Calculated properties

| Formula | Space group | Case | Functional | Remark | Result | observed |
|---|---|---|---|---|---|---|
| Ga2SeS | P-6m2, hexagonal | Hg-for-Ga substitution (Hg_Ga) (site 2 of 4), 1 out of 24 | BEEF-vdW | doubtful | total spin moment per cell 0.123 μB; maximum local spin moment 0.013 μB | - |
| Sr2FeCoN4 | Cmc21, orthorhombic | - | PET-OMat-S (machine-learned potential) | - | arithmetic mean of the Voigt and Reuss shear moduli 32.02 GPa; polycrystalline Young's modulus (Hill) 85.93 GPa; maximum phonon frequency at Γ (simulation cell) 805.3 cm^-1; mixing energy relative to SrFeN2 and SrCoN2 in the Cmce structure -14.29 meV per atom; Hill-averaged Poisson ratio 0.342; isotropic aggregate VP 5.128 km/s | - |
| RbScIn2Cl6 | R3, rhombohedral | Pt-for-In substitution (Pt_In) (site 2 of 2), 1 out of 6 | LDA | doubtful: the moment doesn't fit the electron count, so bands are partly filled on this k-mesh | total spin moment per cell 0.777 μB; maximum local spin moment 0.463 μB | - |
| Ba2CaIn2Sb4 | C2/m, monoclinic | - | PBEsol | - | V/N 31.9 A^3/atom | - |
| BeCN2 (100) surface | I-4m2, tetragonal | film thickness 8.9 Å | PBEsol | - | ionization energy 6.09 eV | - |
| HfCu8In3 | Cm, monoclinic | Ag-for-In substitution (Ag_In) (next to 12 Cu, 3 Hf and 1 In), 1 out of 9 | r²SCAN+SOC | - | density of states within about 0.4 eV of the Fermi energy 0.229 states/eV per atom | - |
| InBi3Te4 (100) surface | I4/mmm, tetragonal | film thickness 9.6 Å | r²SCAN+D4 | - | surface energy γ 0.29 J/m^2 | - |
| Pt6Ni5Al (100) surface | C2/m, monoclinic | film thickness 6.5 Å | HSE12 | doubtful: it includes the strain energy of another functional's geometry | surface energy γ 1.46 J/m^2 | - |
| LaRh2Cu4 | I4/mmm, tetragonal | neutral antisite La on the Rh sublattice (La_Rh), supercell of 28 atoms | HSE12 | - | density of states within about 0.4 eV of the Fermi energy 0.433 states/eV per atom | - |
| hexagonal UPt3 (0001) surface | - | film thickness 9.9 Å | MVS | - | density of states within about 0.2 eV of the Fermi energy 0.407 states/eV per atom; spin polarisation of the electronic states near the Fermi level 28.81 %; maximum local spin moment 2.259 μB | - |
| Cd2Cu3Si | P63/mmc, hexagonal | - | PBEsol | doubtful | density of states within about 0.4 eV of the Fermi energy 0.221 states/eV per atom | - |
| NaAsS2 (001) surface | C2/c, monoclinic | film thickness 8.2 Å | HSE06 | - | calculated lowest direct band-gap energy E_dir 1.863 eV | bulk NaAsS2 (P21/c): band gap = 2.23 eV |
| In2AlPAs2 | I-4m2 | (100) surface, 6.2 Å film | LDA | doubtful: it includes the strain energy of another functional's geometry | surface energy γ 0.85 J/m^2 | - |
| Cd2Ge2PBiAs2 | C2, monoclinic | - | PBEsol | - | formation energy from the elements 0.02 eV atom⁻¹ | - |
| YTi2Ni9 | R-3m, rhombohedral | - | SevenNet-l3i5 (machine-learned potential) | - | K0 179 GPa | - |
| TaNb2MoS8 | Cm, monoclinic | - | HSE06+D3(BJ) | - | density of states within about 0.4 eV of the Fermi energy 0.401 states/eV per atom | - |
| NaReF6 (001) surface | Fm-3m, cubic | film thickness 8.4 Å | SevenNet-0 (machine-learned potential) | - | surface energy γ 0.11 J/m^2 | - |
| KSrSb | P63/mmc, hexagonal | Cs-for-K substitution (Cs_K), 1 out of 16 | r2SCAN | - | substitution energy 0.37 eV | - |
| Zn3Ta2O8 | C2/c, monoclinic | Ga-for-Zn substitution (Ga_Zn) (site 2 of 2), 1 out of 6 | r2SCAN | - | lattice parameter along the a axis 8.850 Å; unit-cell parameter b 8.434 Å; c lattice constant 9.531 Å; mean distance between the dopant and its 4 nearest neighbours 1.890 Å; ΔV/V (per-atom volumes) 0.419 % | - |
| Ga4N3As | Cm | (010) surface, 8.4 Å film | PET-MAD-S 1.6 (machine-learned potential) | - | surface energy γ 0.65 J/m^2 | - |
| BiSbSe4 | P-1, triclinic | - | MS-PBEl | doubtful: it includes the strain energy of another functional's geometry | mixing energy relative to SbSe2 and BiSe2 in the C2/m structure 1.230 meV per atom | - |
| La2ScAlO6 | R3, rhombohedral | - | r2SCAN | - | lattice parameter along the a axis 5.516 Å; c lattice constant 15.24 Å | - |
| BaSeS | Cmcm, orthorhombic | - | HSE06+D3(BJ) | - | calculated largest energy gap near the Fermi level 1.882 eV; calculated energy gap between occupied and unoccupied states 1.882 eV | - |
| lithium hexafluorotitanate (Li2TiF6) | P42/mnm, tetragonal | O-for-F substitution (O_F) (site 1 of 2), doped with 8.33% oxygen | SCAN+rVV10 | - | total spin moment per cell 1 μB; maximum local spin moment 0.751 μB | - |
| Pd4AgZn5 | P4/mmm | Mg substituting for Ag, 1 in 4 | LDA | doubtful: it includes the strain energy of another functional's geometry | substitution energy 0.03 eV | - |
| Cs2SiH2F4 | C2/m, monoclinic | - | PBEsol | - | V/N 17.0 A^3/atom | - |
| Ag3Al5 | Cm | (010) surface, 5.8 Å film | HSE06 | - | density of states within about 0.2 eV of the Fermi energy 0.280 states/eV per atom | - |
| HgZnSe2 | P-4m2, tetragonal | As-for-Se substitution (As_Se), 1 out of 16 | N12 | doubtful: it includes the strain energy of another functional's geometry | substitution energy 1.52 eV | - |
| GdCoB2 | Cc, monoclinic | - | PBEsol | - | V/N 13.3 A^3/atom | - |
| Ta4CoP (101) surface | P4/mcc, tetragonal | film thickness 3.8 Å | HSEsol | - | WF 4.18 eV | - |
| IrNi3CuAl5 | P4mm, tetragonal | - | r2SCAN | - | calculated bandgap 0.00 eV | - |
| CaMg3Zn (010) surface | P21/m, monoclinic | film thickness 4.3 Å | HISS | - | calculated bandgap 0.00 eV | - |